- Al2B2N3P (space group Cm, No. 8): GGA-PBE (remark: doubtful) hole eff. mass (directional harmonic avg.) 0.457 m0
- Pt4Ni2Ge3 (space group Amm2, No. 38): PET-OMat-S (machine-learned potential) mean atomic volume 15 Å³/atom
- CaTiO3 (space group R3m, No. 160): AM05 mean atomic volume 12 Å³/atom; vs experimental value: CaTiO3 (Pnma): volume = 11.17 Å³/atom (298 K, diffraction)
- WMoS2Se2 (space group Cm), +1.2% uniaxial strain along [001]: GFN1-xTB (tight binding) (remark: doubtful: it relaxed to a cell whose proportions differ from the given one's by over 8%) mean atomic volume 18 Å³/atom
- ordered Sn0.5Ge0.5Sb2Te4, freestanding sheet, +4% in-plane biaxial strain: HSE06 hybrid DFT theoretical electronic band gap 0.5 eV
- Te3O4 (space group Pmmm, No. 47), at 6 GPa: PBE+D3(BJ) mean atomic volume 19 Å³/atom
- ordered CuAl0.5Ga0.5O2 (space group Imm2, No. 44), (001)-plane biaxial strain: +0.5%: r2SCAN meta-GGA longest Cu bond length in the first coordination shell 1.873 Å, (001) out-of-plane strain -0.325 %
- KInSn (space group F-43m, No. 216): PET-OMAD-S (machine-learned potential) mean atomic volume 32 Å³/atom
- ZnCd5Te6 (space group P31m, No. 157), (0001)-plane biaxial strain: +1%: Stillinger-Weber (force field) E_strain 1.700 meV per atom, ⟨σ_∥⟩ (tension positive) 0.816 GPa
- SnZnSe2, freestanding sheet: r2SCAN meta-GGA theoretical electronic band gap 1.6 eV
- CdSiN2 (space group R3m, No. 160), (0001)-plane biaxial strain: +1%: PET-MAD-S 1.6 (machine-learned potential) lowest zone-center optical phonon frequency (negative if imaginary) 127.8 cm⁻¹
- Cs2TiWCl6 (space group P-3m1, No. 164): PET-MAD-S 1.6 (machine-learned potential) c44 20.82 GPa, Poisson's ratio from the Hill-averaged bulk and shear moduli 0.247, polycrystalline longitudinal sound velocity 3.078 km s⁻¹, shear sound speed (polycrystalline) 1.784 km s⁻¹, Debye temperature from elastic wave velocities 197.4 K
- Cs2LiBiBr6 (space group P4/mmm, No. 123), with the lattice vectors of Cs2LiBiI6: PET-OMat-S (machine-learned potential) lowest zone-center optical phonon frequency (negative if imaginary) -183.4 cm⁻¹
- ordered HfW0.5Mo0.5Si4 (space group Cmm2, No. 35): DFT-LDA mean atomic volume 14 Å³/atom
- TaSiGeC (space group R3m, No. 160): LAK DOS(E_F) 0.321 states/eV per atom, ⟨v_F⟩ 6.378 10⁵ m/s
- Nb3TiO8 (space group P-43m), on the lattice of Hf3TiO8: GGA-PBEsol avg. NN distance r_NN 1.980 Å, average nearest-neighbor distance at the 8-coordinate Nb site 2.180 Å
- Ti3Pb (space group P63/mmc, No. 194), (0001)-plane biaxial strain: +2.4%: r2SCAN meta-GGA (0001) out-of-plane strain -1.668 %
- In6AlP5As2 (space group R3m, No. 160): PET-OMat-S (machine-learned potential) K_0 57 GPa
- GeSi2O6 (space group C2, No. 5), (001)-plane biaxial strain: +1%: GGA-PBEsol a 8.743 Å, length of lattice vector b 4.971 Å, length of lattice vector c 5.501 Å, mass density 3.123 g/cm³, avg. NN distance r_NN 1.650 Å, min. O–1NN distance 1.633 Å
- LaScAl2O6 (space group P4/mmm, No. 123): MACE-MPA-0+D3(BJ) (machine-learned potential) formation energy -3.3 eV atom⁻¹
- GaAl3N4 (space group Cm), Cm order: GGA-PBEsol mean atomic volume 11 Å³/atom
- AgCo7O8 (space group R-3m, No. 166): GGA-PBE (remark: doubtful) length of lattice vector c 15.84 Å
- FeCo2 (space group P-6m2, No. 187), +2.4% (0001) biaxial strain, out-of-plane dimension fixed: PET-OMat-S (machine-learned potential) E_strain 3.211 meV per atom, ⟨σ_∥⟩ (tension positive) 0.406 GPa
- SnO2 (space group P3221, No. 154): HSE06@PBE theoretical electronic band gap 3.4 eV; vs experimental value: SnO2 (rutile, P42/mnm): band gap = 3.6 eV (single crystal)